DFT results

* LaZnAl(100) (Imm2), 4.6 Å thick: PBEsol DOS within ~0.2 eV of E_F 1.178 states/eV per atom
* ordered Ba0.5Ca0.5(101) (P4/nmm), 8.3 Å thick: HSE06 DOS within ~0.2 eV of E_F 1.134 states/eV per atom
* CaPb (P4/mmm), (110) surface, 5.0 Å film: SOGGA DOS within ~0.2 eV of E_F 0.577 states/eV per atom
* Ni8SnAs2(001) (P-1), 18.0 Å thick: WC DOS within ~0.2 eV of E_F 0.759 states/eV per atom
* MnCo4 (I4/m), (110) surface, 3.9 Å film: PBEsol DOS within ~0.2 eV of E_F 1.220 states/eV per atom, degree of spin polarisation around E_F -35.95 %, largest local spin magnetic moment μ_spin 2.691 μB
* Sr3AgIn(001) (Cmcm), 11.3 Å thick: PBEsol (remark: doubtful) DOS within ~0.2 eV of E_F 0.992 states/eV per atom
* Sr2PdAuIn4 (Amm2): HSEsol DOS within ~0.2 eV of E_F 0.341 states/eV per atom
* NbNiSi2(100) (P4/nmm), 7.1 Å thick: HSE06 DOS within ~0.2 eV of E_F 0.322 states/eV per atom, degree of spin polarisation around E_F 3.91 %, largest local spin magnetic moment μ_spin 0.452 μB
* Pt3Ag2 (R-3m): vdW-DF-C09 DOS within ~0.2 eV of E_F 0.848 states/eV per atom
* Pt2Te(0001) (P63/mmc), 17.4 Å thick: PBEsol DOS within ~0.2 eV of E_F 0.393 states/eV per atom
* Ti3Mo2Pt (Cmmm), (010) surface, 6.6 Å film: r2SCAN+SOC DOS within ~0.2 eV of E_F 1.106 states/eV per atom
* PtPd8 (I4/mmm), (001) surface, 5.8 Å film: r2SCAN (remark: doubtful) DOS within ~0.2 eV of E_F 2.194 states/eV per atom
* Au4Sn2Bi3 (C2/m): WC DOS within ~0.2 eV of E_F 0.483 states/eV per atom
* MnPd2In (Fm-3m): HSE06 DOS within ~0.2 eV of E_F 0.326 states/eV per atom, degree of spin polarisation around E_F -12.81 %, largest local spin magnetic moment μ_spin 4.511 μB [experiment: ordered moment 4.3 μB (powder, for Mn, neutron diffraction)]
* Y2ZnAl(110) (Fm-3m), 12.6 Å thick: HISS DOS within ~0.2 eV of E_F 0.746 states/eV per atom
* Fe3Al2 (Fdd2): HSE06 DOS within ~0.2 eV of E_F 0.264 states/eV per atom, degree of spin polarisation around E_F -61.47 %, largest local spin magnetic moment μ_spin 2.809 μB
* Y3Ni2AuIn3 (P-62m): r2SCAN DOS within ~0.2 eV of E_F 0.605 states/eV per atom
* HfTiMnRh(110) (P4mm), 4.4 Å thick: r2SCAN+SOC (remark: doubtful) DOS within ~0.2 eV of E_F 1.018 states/eV per atom, largest local spin magnetic moment μ_spin 3.222 μB, largest magnitude of the atomic orbital moment μ_L 0.031 μB
* CoCu4, slab cut parallel to the (0001) plane, thickness ≈ 10 Å, indexed as {111} in the underlying cubic cell, Ru substituted for the outermost Cu: r2SCAN DOS within ~0.2 eV of E_F 0.907 states/eV per atom, degree of spin polarisation around E_F -7.93 %, largest local spin magnetic moment μ_spin 1.935 μB
* Y2IrNi(010) (Amm2), 3.9 Å thick: PBEsol DOS within ~0.2 eV of E_F 0.641 states/eV per atom
* MgY3Pd2CuAl2(010) (Amm2), 18.5 Å thick: vdW-DF-C09 DOS within ~0.2 eV of E_F 0.676 states/eV per atom
* Fe2Pd3Ni(100) (C2/m), 11.8 Å thick: HSE06 DOS within ~0.2 eV of E_F 0.311 states/eV per atom, degree of spin polarisation around E_F -44.37 %, largest local spin magnetic moment μ_spin 3.614 μB
* HfNi8 (I4/mmm): vdW-DF-C09 DOS within ~0.2 eV of E_F 1.353 states/eV per atom, degree of spin polarisation around E_F -42.98 %, largest local spin magnetic moment μ_spin 0.272 μB
* Co3Ag (P-6m2): r2SCAN DOS within ~0.2 eV of E_F 0.795 states/eV per atom, mean Fermi velocity ⟨v_F⟩ 3.304 10⁵ m/s, degree of spin polarisation around E_F -66.59 %, polycrystalline shear modulus in the Voigt-Reuss-Hill approximation 61.81 GPa, E_Hill 164.9 GPa, C11 265.5 GPa